First-principles data

When La3MnGaSe7 in P6_3 is calculated with HSE (remark: not the ground state), the calculated largest gap near EF is 2.373 eV, the calculated occupied-unoccupied gap is 2.373 eV and the max. atomic spin moment ms is 4.519 μB. When a S substitutional on N (site 2 of 4) in ScIn3N4 in R3m (1-in-16 replacement) is calculated with WC, the calculated largest gap near EF is 0.427 eV and the calculated occupied-unoccupied gap is 0.000 eV. When In8P3As5 in R3m is calculated with HSE12s, the calculated largest gap near EF is 0.666 eV and the calculated occupied-unoccupied gap is 0.666 eV. When Al3B2P5 in R3m is calculated with RS-DDH, the calculated largest gap near EF is 1.552 eV and the calculated occupied-unoccupied gap is 1.552 eV. We ran HSE06+D3(BJ) on In substituting for Sc in ScSb3S6 in P21/m (1 in 4) and found that its calculated largest gap near EF is 1.230 eV and its calculated occupied-unoccupied gap is 1.230 eV. We ran GGA-PBEsol on a neutral As monovacancy in GaAsS3Se in P1 (36-atom host supercell) and found that its calculated largest gap near EF is 0.658 eV and its calculated occupied-unoccupied gap is 0.159 eV. When Mn substituting for Au in Rb4Au2SbBi in Amm2 (1 in 8) is calculated with HSE, the calculated largest gap near EF is 0.699 eV, the calculated occupied-unoccupied gap is 0.327 eV, the total spin moment ms of the cell is 4 μB and the max. atomic spin moment ms is 4.215 μB. When Zn substituting for Cd in wurtzite CdSe in P63mc (12.5% Zn) is calculated with GLLB-SC, the calculated largest gap near EF is 1.489 eV and the calculated occupied-unoccupied gap is 1.489 eV. In experiments on undoped CdSe (hexagonal, P63mc), the band gap is 1.75 eV. We ran r²SCAN on a P substitutional on O (3-fold site) in beta-AgGaO2 (1-in-16 replacement) and found that its calculated largest gap near EF is 0.295 eV and its calculated occupied-unoccupied gap is 0.295 eV. In the lab, undoped AgGaO2 (β, cristobalite structure, Pna21) shows a band gap of 2.18 eV. When a Sb substitutional on Se (site 3 of 7) in InGa7TeSe7 in P3m1 (1-in-21 replacement) is calculated with HSE06+D3(BJ), the calculated largest gap near EF is 0.461 eV, the calculated occupied-unoccupied gap is 0.000 eV, the total spin moment ms of the cell is 1 μB and the max. atomic spin moment ms is 0.215 μB. When a Si substitutional on As (site 1 of 2) in Al2PAs in C222 (1-in-12 replacement) is calculated with HSE, the calculated largest gap near EF is 1.804 eV and the calculated occupied-unoccupied gap is 0.000 eV. We ran HSE on Ba4PtO6 in R-3c and found that its calculated largest gap near EF is 3.403 eV and its calculated occupied-unoccupied gap is 3.403 eV. We ran HSE on Se substituting for O (site 2 of 3) in BaSrPtO3 in C2/m (1 in 18) and found that its calculated largest gap near EF is 2.192 eV and its calculated occupied-unoccupied gap is 2.192 eV. When K2NaCrF6 in Fm-3m is calculated with HSE, the calculated largest gap near EF is 5.892 eV, the calculated occupied-unoccupied gap is 5.892 eV and the max. atomic spin moment ms is 2.574 μB. When a Co substitutional on Rh in KRhTe2 in P-3m1 (1-in-9 replacement) is calculated with r2SCAN+rVV10, the calculated largest gap near EF is 0.632 eV and the calculated occupied-unoccupied gap is 0.632 eV. We ran HSE on a neutral native Cd interstitial in CdHgZn2Se4 in P-42m (32-atom host supercell) and found that its calculated largest gap near EF is 1.042 eV and its calculated occupied-unoccupied gap is 1.042 eV. We ran r²SCAN on a neutral Cs monovacancy in CsKCdSn in Amm2 (32-atom host supercell) (remark: doubtful: the moment doesn't fit the electron count, so bands are partly filled on this k-mesh) and found that its calculated largest gap near EF is 0.237 eV and its calculated occupied-unoccupied gap is 0.000 eV. When Cs2MoOBr5 in I4mm is calculated with HSE, the calculated largest gap near EF is 2.495 eV, the calculated occupied-unoccupied gap is 2.495 eV and the max. atomic spin moment ms is 0.480 μB. When ZrO2 in P42/nmc is calculated with r2SCAN+D3(BJ), the calculated largest gap near EF is 4.607 eV and the calculated occupied-unoccupied gap is 4.607 eV. When ZrO2 (P42/nmc) is measured, the band gap is 5.8 eV (tetragonal). We ran DD-RSH-CAM on skippenite (Bi2Se2Te) and found that its calculated largest gap near EF is 1.082 eV and its calculated occupied-unoccupied gap is 1.082 eV. In the lab, Bi2Se2Te (alloy, R-3m) shows a band gap of 0.25 eV (ARPES at 10-80 K). When chalcopyrite ZnSnAs2 is calculated with B3PW91, the calculated largest gap near EF is 0.872 eV and the calculated occupied-unoccupied gap is 0.872 eV. Experimentally, it has a band gap of 0.73 eV. When a Hg substitutional on Tl in a sheet of CaTlI3 (1-in-6 replacement) is calculated with LDA, the calculated largest gap near EF is 1.823 eV and the calculated occupied-unoccupied gap is 0.180 eV. We ran HSE on GaAl3PAs3 in Pmm2 and found that its calculated largest gap near EF is 2.005 eV and its calculated occupied-unoccupied gap is 2.005 eV. When Cd6SSeTe4 in P3m1 is calculated with HSE12, the calculated largest gap near EF is 1.354 eV and the calculated occupied-unoccupied gap is 1.354 eV. When Ag4CdGe2S7 in Cc is calculated with AK13, the calculated largest gap near EF is 1.721 eV and the calculated occupied-unoccupied gap is 1.721 eV. When an Ag substitutional on Bi in tetragonal scheelite BiVO4 (1-in-4 replacement) is calculated with BEEF-vdW, the calculated largest gap near EF is 2.061 eV and the calculated occupied-unoccupied gap is 0.283 eV. We ran HSE on a Co substitutional on Fe in FeAsO4 in P-1 (1-in-10 replacement) and found that its calculated largest gap near EF is 3.275 eV, its calculated occupied-unoccupied gap is 3.275 eV, its total spin moment ms of the cell is 1 μB and its max. atomic spin moment ms is 4.081 μB. We ran TASK on a Sr substitutional on Cs in CsRbAu2 in Fm-3m (1-in-8 replacement) and found that its calculated largest gap near EF is 1.883 eV and its calculated occupied-unoccupied gap is 0.000 eV. When a neutral F interstitial in SrSbAsO6 in P312 (27-atom cell) is calculated with GGA-PBEsol (remark: doubtful), the calculated largest gap near EF is 1.763 eV. We ran HSE06+D3(BJ) on Pt5S4Se6 in P3m1 and found that its calculated largest gap near EF is 0.353 eV. When Cs2CaCd2S4 in C2/m is calculated with DD-PBE0, the calculated largest gap near EF is 3.626 eV and the calculated occupied-unoccupied gap is 3.626 eV. We ran HSE on a W substitutional on vanadium in pseudolyonsite (Cu3V2O8) (1-in-4 replacement) (remark: not the ground state; doubtful) and found that its calculated largest gap near EF is 1.376 eV. Measurements on undoped Cu3V2O8 (phase not stated) find a band gap of 2.28 eV (hydrothermal synthesis with PVP).